Computed values

BaS3 (Aea2) by HSE06 => computed band gap 2.24 eV; vs experimental value: BaS3 (P-421m): band gap 2.51 eV (nanostructure, diffuse reflectance)
GeSi2 (P-3m1, #164), (0001) biaxial strain, ε = +1% by r²SCANh => computed band gap 1.13 eV
InAl3N3As (Pm) by SCAN => computed band gap 0.00 eV
SnHf2SiO8 (Immm, #71), constrained to the SnGe2SiO8 lattice by LDA => computed band gap 2.55 eV
CsRb2Ir3Te6 (Cm, #8) by r²SCAN => computed band gap 1.11 eV
AgCuO2 (Pmmm, #47) by rSCAN => computed band gap 0.00 eV
V2WB6 (R-3m) by r²SCAN => computed band gap 0.00 eV
NaCl by HSE06 => computed band gap 6.55 eV; vs experimental value: band gap 8.6 eV (298 K)
NaAgCdGeSe4 (I-4, #82) by LDA => computed band gap 0.67 eV
Cs5RbAu2Br4 (C2, #5) by evGW0@PBEsol => computed band gap 5.50 eV
MoWS2Se2 (Cm, #8) by r²SCAN+SOC => computed band gap 0.99 eV; vs experimental value: MoWS2Se2 (alloy, P63/mmc): optical gap 1.74 eV (nanostructure, UV-Vis absorbance)
Tl2SBr5Cl (I4mm, #107) by LC-ωPBE => computed band gap 6.50 eV